DFT (PBE) predicts that CsCl-type cobalt monosilicide has a magnetic moment of 0.31 μ_B/atom.
vdW-DF-C09 gives cubic PbTiO3 in Pm-3m (started as Pmmm) a θ_D from elastic constants of 512.6 K. In experiments on PbTiO3 (P4mm), the Debye temperature is 337 K (polycrystal, calorimetric, specific heat).
SCAN gives monoclinic Mg6CdZnSe8 in C2/m (remark: doubtful: it includes the strain energy of another functional's geometry) a ΔH_f of -1.18 eV/atom.
DFT (PBEsol) predicts that hexagonal TeN2 in P6_3/mmc (on the lattice of WN2) has a DOS within ~0.2 eV of E_F of 0.285 states/eV per atom.
DFT (PBE) gives cubic V3Mn3C in Fd-3m a ΔH_f of -0.25 eV/atom.
DFT-LDA gives trigonal Cd2SeTe in P3m1 (-1.5% biaxial strain in the (11-20) plane, other dimensions held) an energy difference ΔE with respect to the unstrained lattice of 5.503 meV/atom and a half-trace of the in-plane stress tensor (compression negative) of -1.813 GPa.
PET-OMAD-S (machine-learned potential) predicts that trigonal CaGaGeH in P3m1 (+2% biaxial strain in the (0001) plane, other dimensions held) has a lowest q = 0 optical phonon frequency ν_opt (minus sign if imaginary) of 131.6 cm^-1.
DFT (r2SCAN) predicts that GaAlP2 in R3m has a lowest q = 0 optical phonon frequency ν_opt (minus sign if imaginary) of 99.43 cm^-1.
SevenNet-l3i5 (machine-learned potential) gives triclinic AgGeF6 in P-1 (remark: without LO-TO splitting) a maximum zone-center phonon frequency (no LO-TO splitting) of 581 cm^-1.
DFT (PBEsol) gives W4MoCAs4 in P3m1 (-2.25% biaxial strain in the (11-20) plane, other dimensions held) a computed VBM–CBM gap of 0.00 eV.
DFT (PBE) predicts that monoclinic LuSbPNF2 in Pm (+1.6% biaxial strain in the (010) plane) has a volume per atom of 18.8 A^3/atom.
SCAN gives trigonal InY2AlN4 in P3m1 (+1% biaxial strain in the (0001) plane) a computed VBM–CBM gap of 1.41 eV.
DFT-LDA gives tetragonal GeIn2S2Te2 in I-4m2 (remark: doubtful: it includes the strain energy of another functional's geometry) a ΔH_f of -0.24 eV/atom.
PET-OMat-S+D3(BJ) (machine-learned potential) predicts that rhombohedral barium metatitanate (+2.4% biaxial strain in the (0001) plane) has a volume per atom of 13.7 A^3/atom. Experiment gives unstrained BaTiO3 (R3m) a volume of 12.85 Å³/atom (diffraction).
DFT (PBE) gives clinopyroxene magnesium metagermanate in C2/c (+4.5% uniaxial strain along [001]) a CBM effective mass of 0.34 m0.
DFT (PBEsol) predicts that tetragonal EuPd2Sn2 in P4/nmm (+1.5% biaxial strain in the (100) plane) (remark: doubtful) has a DOS within ~0.2 eV of E_F of 1.079 states/eV per atom and a spin polarization near the Fermi level of 56.84 %.